DFT results

- C2ErV (No. 166): DFT-r2SCAN V/N 11.5 Å3/atom
- AuSb2Sn2 (No. 164), at 2 GPa: PET-MAD-S 1.6 (machine-learned potential) V/N 24.7 Å3/atom
- O3SnZn (No. 12), -0.8% isotropic strain within the (100) plane: rigid-ion Morse (force field) V/N 12.0 Å3/atom
- GeMoSi3W (No. 99), +1.2% isotropic strain within the (001) plane: DFT (LDA) V/N 13.8 Å3/atom
- As2PTlZn3 (No. 187), -0.5% isotropic strain within the (0001) plane: PET-OMat-S (machine-learned potential) V/N 22.2 Å3/atom
- CuInSe2 (P3m1), -1% biaxial strain in the (0001) plane: DFT-PBEsol V/N 23.8 Å3/atom; vs lab value: unstrained CuInSe2 (I-42d): volume 24.30 Å³/atom (293 K, diffraction)
- GeSi5 (Pmma): DFT-r2SCAN V/N 20.5 Å3/atom
- S4TeZn5 (No. 119): DFT (LDA) V/N 20.2 Å3/atom
- epsilon-Ag3Sn (No. 59), +1.5% isotropic strain within the (010) plane: DFT-PBEsol V/N 18.5 Å3/atom; vs lab value: unstrained Ag3Sn (Pmmn): volume 18.49 Å³/atom (diffraction)
- HfSi6TaTi (No. 3): MACE-MPA-0 (machine-learned potential) V/N 14.9 Å3/atom
- InS (Pnnm): MACE-MPA-0 (machine-learned potential) (remark: doubtful: it relaxed to a cell whose proportions differ from the given one's by over 8%) V/N 24.9 Å3/atom; vs lab value: volume 23.29 Å³/atom (diffraction)
- HfO4Ti (No. 65): DFT-PBEsol V/N 11.3 Å3/atom
- InN2Y (No. 129): PET-OMAD-S (machine-learned potential) V/N 13.5 Å3/atom
- Al3BP4 (No. 160): SevenNet-l3i5 (machine-learned potential) V/N 18.5 Å3/atom
- 4H-CSi (No. 186): CHGNet 0.3.0+D3(BJ) (machine-learned potential) V/N 10.3 Å3/atom; vs lab value: CSi (24-layer polytype, R3m): volume 10.37 Å³/atom (diffraction)
- SrCaHf2O6 (I-42m): DFT-r2SCAN V/N 13.3 Å3/atom
- Cr2FeNRu (No. 123): DFT-PBE V/N 10.8 Å3/atom
- NiAs-type PtSn (No. 194), +1% axial strain in the [1-100] direction: DFT-PBEsol V/N 20.1 Å3/atom; vs lab value: unstrained PtSn (P63/mmc): volume 19.78 Å³/atom (diffraction)
- Bi2SnSr (No. 139): DFT-r2SCAN V/N 31.5 Å3/atom
- cubic BaO3Zr (No. 221), +4.5% isotropic strain within the (001) plane: DFT-PBE V/N 16.2 Å3/atom; vs lab value: unstrained BaO3Zr (Pm-3m): volume 14.73 Å³/atom (diffraction)
- AsIPdPt (No. 156): DFT-PBE V/N 21.6 Å3/atom
- PbTe2Zn (No. 115): DFT-PBE V/N 38.2 Å3/atom
- Cd2SSe (No. 115): DFT-r2SCAN V/N 27.0 Å3/atom
- MgO4Zn3 (No. 156), -1.5% isotropic strain within the (0001) plane: DFT-PBE V/N 12.1 Å3/atom